Computed values

Q: What does DFT-HSE06 give for rhenium-site ruthenium (Ru_Re) (site 2 of 4) in triclinic Mo1 Re2 Se4 (P1) (sublattice concentration 1/8) (remark: doubtful)?
A: The computed largest spacing between adjacent energy levels near the Fermi level is 0.743 eV.

Task: estimate the PBE0 result for trigonal S3 Se4 Te1 W4 (P3m1).
Answer: computed largest spacing between adjacent energy levels near the Fermi level 1.640 eV and computed HOMO-LUMO gap 1.640 eV

Task: estimate the DFT-PBEsol result for a freestanding sheet of Bi1 Sb3 Se2 Te4.
Answer: computed largest spacing between adjacent energy levels near the Fermi level 0.785 eV and computed HOMO-LUMO gap 0.785 eV

Q: What does optB86b-vdW give for a neutral O vacancy (site 1 of 3) in Hf3TiO8 (C222) (36-atom cell)?
A: The computed largest spacing between adjacent energy levels near the Fermi level is 2.559 eV and the computed HOMO-LUMO gap is 0.441 eV.

Task: estimate the DFT (LDA) result for tetragonal sodium lanthanum titanate (I-42m).
Answer: computed largest spacing between adjacent energy levels near the Fermi level 2.020 eV and computed HOMO-LUMO gap 2.020 eV

Task: estimate the DFT-HSE06 result for α-Si3N4 (P31c).
Answer: computed largest spacing between adjacent energy levels near the Fermi level 6.064 eV and computed HOMO-LUMO gap 6.064 eV
In experiments on Si3N4 (P31c), the optical gap is 5.6 eV (powder, diffuse reflectance edge).

Q: What does DFT-HSE06 give for hexagonal bismuth telluride iodide (P6_3mc)?
A: The computed largest spacing between adjacent energy levels near the Fermi level is 1.706 eV and the computed HOMO-LUMO gap is 1.706 eV.
In experiments on BiTeI (trigonal layered ambient-pressure phase, P3m1), the band gap is 0.38 eV.

Task: estimate the DFT (LDA) result for sulfur-site chlorine (Cl_S) (next to 2 Cd and 2 Zn) in tetragonal Cd1 S3 Zn2 (I-4m2) (sublattice concentration 1/15).
Answer: computed largest spacing between adjacent energy levels near the Fermi level 1.483 eV and computed HOMO-LUMO gap 0.000 eV

Task: estimate the rSCAN result for rhombohedral Bi1 Li1 O6 Pb2 (R3).
Answer: computed largest spacing between adjacent energy levels near the Fermi level 0.983 eV and computed HOMO-LUMO gap 0.983 eV

Task: estimate the RPBE result for Mg substituting for In in zinc-blende InAs (F-43m) (25% Mg).
Answer: computed largest spacing between adjacent energy levels near the Fermi level 0.405 eV and computed HOMO-LUMO gap 0.000 eV
In experiments on undoped InAs (F-43m), the band gap is 0.35 eV (bulk).

Task: estimate the PBEsol+U result for a neutral tellurium vacancy defect (Vac_Te) (site 2 of 2) in rhombohedral Cd2 S3 Te2 Zn3 (R3m) (30 atoms/cell).
Answer: computed largest spacing between adjacent energy levels near the Fermi level 0.849 eV and computed HOMO-LUMO gap 0.849 eV

Q: What does DFT-PBE give for selenium-site bromine (Br_Se) (site 1 of 4) in a sheet of ordered Hf0.75Ti0.25Se2 (sublattice concentration 1/24)?
A: The computed largest spacing between adjacent energy levels near the Fermi level is 0.340 eV and the computed HOMO-LUMO gap is 0.000 eV.

Q: What does HSE06@PBE give for zinc-blende gallium(III) arsenide?
A: The computed largest spacing between adjacent energy levels near the Fermi level is 1.107 eV and the computed HOMO-LUMO gap is 1.107 eV.
Experimentally, GaAs (F-43m) has a band gap of 1.4 eV (cubic, 298 K).

Q: What does DFT-PBEsol give for Hf substituting for Zr in monoclinic ZrO2 (P21/c) (1 in 8)?
A: The computed largest spacing between adjacent energy levels near the Fermi level is 3.599 eV and the computed HOMO-LUMO gap is 3.599 eV.
As measured, undoped ZrO2 (P21/c) has a band gap of 5.5 eV.

Task: estimate the DFT-r2SCAN result for gallium-site germanium (Ge_Ga) (site 3 of 3) in monoclinic Al2 Ga3 In1 N6 (Cm) (dopant: Ge, 11.1%).
Answer: computed largest spacing between adjacent energy levels near the Fermi level 2.130 eV and computed HOMO-LUMO gap 0.000 eV

Task: estimate the DFT-HSE06 result for trigonal Al2 Ga3 N6 Sc1 (P31m).
Answer: computed largest spacing between adjacent energy levels near the Fermi level 3.889 eV and computed HOMO-LUMO gap 3.889 eV

Q: What does PBE0 give for Ge substituting for Al (site 1 of 2) in ScInAl2S6 (R3) (1 in 8) (remark: doubtful)?
A: The computed largest spacing between adjacent energy levels near the Fermi level is 1.333 eV and the computed HOMO-LUMO gap is 1.333 eV.

Q: What does HSEsol give for a neutral Se-on-Te antisite in Ge3SSeTe (Cm) (24-atom cell)?
A: The computed largest spacing between adjacent energy levels near the Fermi level is 0.534 eV and the computed HOMO-LUMO gap is 0.534 eV.

Task: estimate the PBE0 result for a neutral O vacancy in Ge2N2O (Cm) (30-atom cell).
Answer: computed largest spacing between adjacent energy levels near the Fermi level 4.382 eV and computed HOMO-LUMO gap 4.382 eV

Q: What does DFT-PBEsol give for a neutral silicon vacancy defect (Vac_Si) (site 1 of 2) in tetragonal Hf1 O8 Si2 Ti1 (I-4m2) (36 atoms/cell) (remark: doubtful)?
A: The computed largest spacing between adjacent energy levels near the Fermi level is 1.494 eV.

Task: estimate the DFT-r2SCAN result for tetragonal Ba2 Ca1 S6 W1 (I4/m).
Answer: computed largest spacing between adjacent energy levels near the Fermi level 0.624 eV and computed HOMO-LUMO gap 0.624 eV

Q: What does DFT-HSE06 give for gallium-site aluminum (Al_Ga) (site 1 of 2) in trigonal Ga1 In2 N3 (P3m1) (sublattice concentration 1/6)?
A: The computed largest spacing between adjacent energy levels near the Fermi level is 1.040 eV and the computed HOMO-LUMO gap is 1.040 eV.

Task: estimate the PW91 result for 4H-zinc(II) sulfide.
Answer: computed largest spacing between adjacent energy levels near the Fermi level 2.218 eV and computed HOMO-LUMO gap 2.218 eV
Measurements on it find a band gap of 3.85 eV (4H).

Task: estimate the PBEsol+D3 result for a neutral cadmium vacancy defect (Vac_Cd) (site 4 of 4) in monoclinic ordered Cd0.8Zn0.2Te (Cm) (30 atoms/cell).
Answer: computed largest spacing between adjacent energy levels near the Fermi level 0.550 eV and computed HOMO-LUMO gap 0.000 eV
Experimentally, undoped Cd0.8Zn0.2Te (alloy, F-43m) has a band gap of 1.57 eV (300 K, optical transmission cut-on).